## cubic K2PtBr6 [Fm-3m]
r²SCAN+D3 results
total magnetic moment per atom: 0.00 μB per atom

## Li2BeH4 [P21/c]
a fit to the RPA's screening (on r²SCAN's bands) results
range-separation parameter: 1.16 Å⁻¹

## YIr2B2C [I4/mmm]
DFT (r2SCAN) results
calculated bandgap: 0.00 eV

## NaSnN [P63mc, no. 186]
DFT (r2SCAN) results
total magnetic moment per atom: 0.00 μB per atom

## LiNiFeV2O8 [P-1, no. 2], element: Li
r²SCAN+U results
E_hull after complete Li extraction: 73 meV per atom

## Pr2NiCoO6 [R-3]
DFT (r2SCAN) results
cell volume per atom: 11.2 Å³ per atom

## LiSnF3 [R3m, no. 160], compare: mixture
PBE against the same mixture results
formation energy from competing phases (GGA-PBE): 12 meV per atom

## CsLaTe2 [R-3m]
DFT (PBE) results
formation enthalpy: -1.50 eV/atom

## lithium orthosilicate [Cm, no. 8]
r²SCAN, harmonic results
softest optical mode frequency at the Γ point (r2SCAN, negative for an unstable mode): 248 cm⁻¹
r2SCAN maximum zone-center phonon frequency without the nonanalytic correction: 905 cm⁻¹
softest cell-doubling zone-boundary phonon in r2SCAN (imaginary frequencies given as negative): 116 cm⁻¹
phonon ω_min (r2SCAN, negative if imaginary, else 0): 0 cm⁻¹
highest r2SCAN phonon frequency: 1020 cm⁻¹
centre of gravity of the r²SCAN vibrational density of states: 473 cm⁻¹

## YMnIn [Imma, no. 74]
DFT (r2SCAN) results
total magnetic moment per atom: 0.00 μB per atom

## CeGdNi4 [F-43m, no. 216]
DFT (r2SCAN) results
cell volume per atom: 15.2 Å³ per atom

## YScPd2 (111) surface [Fm-3m, no. 225]
DFT (r2SCAN) results
WF: 3.20 eV

## CsRu2O5F [I41md, no. 109]
DFT (r2SCAN) results
volumetric mass density: 5.41 g cm⁻³
decomposition energy ΔE_d (compound minus competing phases): -31 meV per atom
E_coh per atom: 4.63 eV/atom

## MgS2O7 [P21], gap: G0W0, wavelength: 589, thickness: 500
r²SCAN with independent particles and G0W0's gap, at 589 nm results
refractive index at 589 nm (for photon energies below the direct gap): 1.49
birefringence at 589 nm (if below the direct band gap): 0.007

## lanthanum vanadate [I41/a, no. 88], no spin
DFT (r2SCAN) results
bulk elastic modulus: 135 GPa
expt.: LaVO4 (P21/c): bulk modulus = 106 GPa (equation of state)

## K2NaInBi2 [Ibam, no. 72]
hybrid DFT (HSE06) results
calculated bandgap: 0.64 eV